Computed values

Q: What does DFT-LDA give for a 2D slab of monoclinic ZrHf₂Se₆ (space group C2/m) (1L nanosheet)?
A: The ionization potential is 5.8 eV.

Task: estimate the DFT (PBEsol) result for the (100) surface plane of orthorhombic Al₂InP₂As (space group Imm2) (8.0 Å thick film).
Answer: ionization potential 5.4 eV

Q: What does HSE06@PBE give for a 2D slab of monoclinic As₂Se₃ (space group P2₁/c) (1L nanosheet)?
A: The ionization potential is 5.7 eV.

Task: estimate the r2SCAN+rVV10 result for the (11-20) surface of In2PSb (space group P3m1) (4.4 Å film).
Answer: ionization potential 5.4 eV

Task: estimate the DFT (PBE) result for a (112̄0) thin film of Y₂CSe (~7 Å thick, indexed on the ordered crystal's axes, outermost Se replaced by Te).
Answer: ionization potential 3.6 eV

Task: estimate the rev-vdW-DF2 result for a 2D slab of orthorhombic MoWO₆ (space group Pmc2₁) (1L nanosheet) (remark: doubtful).
Answer: ionization potential 9.0 eV

Task: estimate the HSE06 hybrid DFT result for the (101̄0) surface plane of hexagonal HgS (space group P6₃mc) (3.7 Å thick film).
Answer: ionization potential 6.0 eV
As measured, HgS (phase not stated) has an ionisation energy of 5.9 eV (photoelectric threshold).

Q: What does HSE06@PBE give for the (010) surface plane of orthorhombic TlAgSe (space group Pnma) (4.7 Å thick film)?
A: The ionization potential is 4.6 eV.

Task: estimate the DFT (PBEsol) result for the (112̄0) surface plane of trigonal ZnMgPI (space group P3m1) (6.4 Å thick film).
Answer: ionization potential 5.2 eV

Task: estimate the DFT-LDA result for a 2D slab of orthorhombic PbBr₂ (space group Cmce) (thickness of 4 layers).
Answer: ionization potential 6.9 eV

Q: What does DFT (PBE) give for P_Br[0] in a sheet of Ge₂PBr (in-plane strain ε_xx = ε_yy = +2%, 32 atoms per cell) (remark: doubtful)?
A: The ionization potential is 5.3 eV.

Q: What does HSE06@PBE give for the (112̄0) surface plane of trigonal Mg₂PCl (space group P3m1) (9.9 Å thick film)?
A: The ionization potential is 5.5 eV.

Task: estimate the DFT (PBEsol) result for the (100) surface of SnGeO4 (space group Cmmm) (12.9 Å film).
Answer: ionization potential 8.0 eV

Task: estimate the DFT (PBEsol) result for the (100) surface plane of orthorhombic AlGaInAs₃ (space group Imm2) (4.1 Å thick film).
Answer: ionization potential 5.2 eV

Q: What does DFT (PBE) give for the (112̄0) surface plane of trigonal ZnMgO₂ (space group P3m1) (6.6 Å thick film)?
A: The ionization potential is 5.8 eV.

Q: What does HSEsol give for the (112̄0) surface plane of InN (9.0 Å thick film)?
A: The ionization potential is 6.0 eV.

Task: estimate the DFT-LDA result for a sheet of BiSbTe3 (space group R3m) (3 layers) (remark: doubtful).
Answer: ionization potential 4.9 eV

Q: What does DFT-LDA give for a sheet of Sn3ZnO4 (space group I4mm) (1 layer) (remark: doubtful)?
A: The ionization potential is 5.5 eV.

Q: What does PW91 give for the (110) surface plane of InP (6.2 Å thick film)?
A: The ionization potential is 5.2 eV.
As measured, it has an ionisation energy of 5.68 eV (single crystal, (110) face, photoelectric threshold).

Task: estimate the HSE03 result for a sheet of GeBi2Te4 (space group R-3m) (1 layer).
Answer: ionization potential 5.4 eV

Q: What does HSE06@PBE give for the (001) surface of Ge4Si (space group C2/m) (8.5 Å film, hydrogen-capped)?
A: The ionization potential is 5.2 eV.

Q: What does LAK give for the (112̄0) surface plane of 3R-InAgO₂ (4.9 Å thick film)?
A: The ionization potential is 5.2 eV.

Q: What does DFT (PBEsol) give for the (111) surface of Cu2O (space group Pn-3m) (7.3 Å film)?
A: The ionization potential is 4.9 eV.
Experiment gives it an ionisation energy of 5.78 eV ((111) face, 90 K, 6 eV laser photoemission).

Task: estimate the SCAN result for the (100) surface plane of orthorhombic ZrGe₂SiO₈ (space group Cmmm) (9.3 Å thick film).
Answer: ionization potential 7.2 eV

Task: estimate the PBE+D3 result for the (0001) surface plane of β-Si₃N₄ (7.3 Å thick film).
Answer: ionization potential 5.8 eV

Q: What does r2SCAN meta-GGA give for the (100) surface plane of monoclinic Ga₂O₃ (17.9 Å thick film)?
A: The ionization potential is 7.4 eV.

Q: What does r2SCAN meta-GGA give for the (010) surface plane of orthorhombic In₅NP₃As (space group Imm2) (4.1 Å thick film)?
A: The ionization potential is 5.1 eV.

Q: What does rev-vdW-DF2 give for the (112̄0) surface plane of trigonal VAlC₂ (space group P3m1) (6.8 Å thick film)?
A: The ionization potential is 4.5 eV.

Q: What does DFT (PBE) give for the (010) surface plane of orthorhombic Nb₂O₅ (space group Pmmn) (12.9 Å thick film)?
A: The ionization potential is 5.8 eV.
In the lab, Nb2O5 (phase not stated) shows an ionisation energy of 7.79 eV.

Q: What does DFT (PBE) give for the (010) surface plane of monoclinic ZrO₂ (space group P2₁/c) (7.9 Å thick film)?
A: The ionization potential is 3.7 eV.

Q: What does DFT (PBE) give for the (101̄0) surface plane of 2H-SiC (space group P6₃mc) (H-capped slab of thickness 10.7 Å)?
A: The ionization potential is 4.9 eV.

Task: estimate the HSE06 hybrid DFT result for the (010) surface plane of orthorhombic InScYN₃ (space group Imm2) (7.1 Å thick film).
Answer: ionization potential 4.4 eV